## CaHgAs in C2/m
PBEsol+D3 results
cell volume per atom: 24 Å^3/atom

## Ba2SiO4 in P21/m, -3.6% biaxial strain in the (100) plane
r2SCAN meta-GGA results
cell volume per atom: 17 Å^3/atom
lab value: unstrained Ba2SiO4 (Pnma): volume 15.84 Å³/atom (diffraction)

## TaNb2Co2Al7 in Cm, -1.5% uniaxial strain along [010]
DFT (PBEsol) results
cell volume per atom: 15 Å^3/atom

## WPt7 in Fm-3m
OFR2 results
cell volume per atom: 15 Å^3/atom

## Ag3SO3F3 in R3
SevenNet-0 (machine-learned potential) results
cell volume per atom: 17 Å^3/atom

## SnMg3Se2Te2 in P4/mmm
PET-OMAD-S (machine-learned potential) results
cell volume per atom: 25 Å^3/atom

## Ag4Pd2Ti in C2/m, at 20 GPa
DFT (PBEsol) results
cell volume per atom: 14 Å^3/atom

## SeO2 in P212121
rev-vdW-DF2 results
cell volume per atom: 14 Å^3/atom
lab value: SeO2 (P42/mbc): volume 14.58 Å³/atom (139 K, diffraction)

## AlNi2Ta2 in P4/mbm
r2SCAN meta-GGA results
cell volume per atom: 14 Å^3/atom

## C4H6N4O3S2 in P-1, -1.5% biaxial strain in the (100) plane
rVV10 results
cell volume per atom: 10 Å^3/atom
lab value: unstrained C4H6N4O3S2 (P-1): volume 10.81 Å³/atom (100 K, diffraction)

## RbI in R3m
r2SCAN+D3(BJ)-ATM results
cell volume per atom: 49 Å^3/atom
lab value: RbI (Fm-3m): volume 49.47 Å³/atom (diffraction)

## InNiF6 in R-3, no spin
DFT (PBEsol) results
cell volume per atom: 13 Å^3/atom

## TiLi2Ag2S4 in I-42m, -2% uniaxial strain along [001]
PET-OMat-S (machine-learned potential) results
cell volume per atom: 21 Å^3/atom

## Ag3Pt in Pm-3m
EAM (force field) results
cell volume per atom: 16 Å^3/atom

## RuPrNaH6 in P42/mmc
GAM results
cell volume per atom: 11 Å^3/atom

## Zr2CrAg in P4/mmm
MACE-MPA-0 (machine-learned potential) results
remark: doubtful: it relaxed to a cell whose proportions differ from the given one's by over 8%
cell volume per atom: 19 Å^3/atom

## SnIn2Pd3Cu3Sb in Pm
SevenNet-0 (machine-learned potential) results
cell volume per atom: 18 Å^3/atom

## FeNi2Au in R-3m
DFT (PBEsol) results
cell volume per atom: 13 Å^3/atom

## ZnMgSSe in P2/m, at 3 GPa
DFT (PBEsol) results
cell volume per atom: 17 Å^3/atom

## Ca3La6BC2Pb3 in C2/m
MACE-MPA-0 (machine-learned potential) results
cell volume per atom: 28 Å^3/atom

## Hg4BeMgSe6 in P3m1
r2SCAN meta-GGA results
cell volume per atom: 27 Å^3/atom

## FeMgRbCsH6 in P3m1
HSE06 hybrid DFT results
cell volume per atom: 16 Å^3/atom

## ZnCa2O3 in Immm
DFT (PBEsol) results
cell volume per atom: 12 Å^3/atom

## TiHf4Se5Te5 in P3m1, +1.5% uniaxial strain along [1-100]
r2SCAN+rVV10 results
cell volume per atom: 28 Å^3/atom

## K2S3 in Cmc21, +2.4% uniaxial strain along [100]
SevenNet-0+D3(BJ) (machine-learned potential) results
cell volume per atom: 26 Å^3/atom
lab value: unstrained K2S3 (Cmc21): volume 27.08 Å³/atom (diffraction)

## NiPd2HfGe2 in P-4m2
SevenNet-l3i5 (machine-learned potential) results
cell volume per atom: 16 Å^3/atom

## La4HF3Cl8 in Imm2, at 1 GPa
rVV10 results
cell volume per atom: 23 Å^3/atom

## Sn4Cu3Co in P4/mmm
r2SCAN meta-GGA results
cell volume per atom: 18 Å^3/atom

## Se2S in P21, at 8 GPa
rev-vdW-DF2 results
cell volume per atom: 20 Å^3/atom

## Pt2NiCo21 in Immm, at 6 GPa
DFT (PBEsol) results
cell volume per atom: 11 Å^3/atom

## InCuPd2 in P4/mmm
DFT (PBEsol) results
cell volume per atom: 15 Å^3/atom

## GaW3 in Pm-3n
r2SCAN meta-GGA results
cell volume per atom: 15 Å^3/atom